DFT results

PBEsol run on KYTe2 (space group R-3m) finished: elastic Debye temperature θ_D = 203.3 K
r2SCAN run on CoRuAl2 (space group P4/mmm), superlattice with 1/1 periodicity finished: elastic Debye temperature θ_D = 599.2 K
PBEsol run on TiAl3-type TlPd3 (space group I4/mmm) finished: elastic Debye temperature θ_D = 247.2 K
PET-OMAD-S (machine-learned potential) run on HfTi3B8 (space group P6/mmm) finished: elastic Debye temperature θ_D = 949.1 K
PBEsol run on CuAu-type NbIr finished: elastic Debye temperature θ_D = 369.6 K
PET-OMAD-S (machine-learned potential) run on RuAl2 (space group I4/mmm) finished: elastic Debye temperature θ_D = 574.5 K; vs expt.: RuAl2 (orthorhombic TiSi2 type, Fddd): Debye temperature = 520 K (ceramic, from elastic constants, ultrasonic pulse echo)
PET-OMAD-S (machine-learned potential) run on InGaAlP3 (space group Imm2) finished: elastic Debye temperature θ_D = 365.1 K
PBEsol run on TaRuAl2 (space group I-4m2) finished: elastic Debye temperature θ_D = 356.4 K
PBEsol run on Sr4S3O (space group Pm-3m) finished: elastic Debye temperature θ_D = 353.5 K
PBEsol run on Mo2CAl (space group P-6m2) finished: elastic Debye temperature θ_D = 587.2 K
PBEsol run on Cd2ZnSe3 (space group I-4m2) finished: elastic Debye temperature θ_D = 205.3 K
PBEsol run on KYSe2 (space group R-3m) finished: elastic Debye temperature θ_D = 264.4 K
PBEsol run on D022 titanium trialuminide finished: elastic Debye temperature θ_D = 680.1 K; vs expt.: Debye temperature = 681 K (single crystal, 295 K, from elastic constants, ultrasonic velocities)
PBEsol run on hcp Re (space group P63/mmc) finished: elastic Debye temperature θ_D = 403.3 K; vs expt.: Debye temperature = 430 K (low-temperature value)
PET-OMAD-S (machine-learned potential) run on NiOsAl2 (space group P4/mmm) finished: elastic Debye temperature θ_D = 473.1 K
PBEsol run on TiNb2 (space group P-3m1) finished: elastic Debye temperature θ_D = 298.1 K
PBEsol run on MgBeSe2 (space group P3m1) finished: elastic Debye temperature θ_D = 299.6 K
PBEsol run on hexagonal lanthanum oxysulfide, 4 GPa finished: elastic Debye temperature θ_D = 383.7 K
r2SCAN run on Mo3Ag (space group Pm-3m) finished: elastic Debye temperature θ_D = 393.1 K
PBEsol run on GaInN2 (space group P-4m2) finished: elastic Debye temperature θ_D = 468.5 K
PBEsol run on AlWCN (space group P3m1) finished: elastic Debye temperature θ_D = 420.1 K
PBEsol run on Ti2RuAl (space group P4/mmm), with the lattice vectors of Ti2RuCu finished: elastic Debye temperature θ_D = 454.1 K
r2SCAN run on ZrNbSi (space group P3m1) finished: elastic Debye temperature θ_D = 328.1 K
PBEsol run on AlTaCN (space group P3m1) finished: elastic Debye temperature θ_D = 460.3 K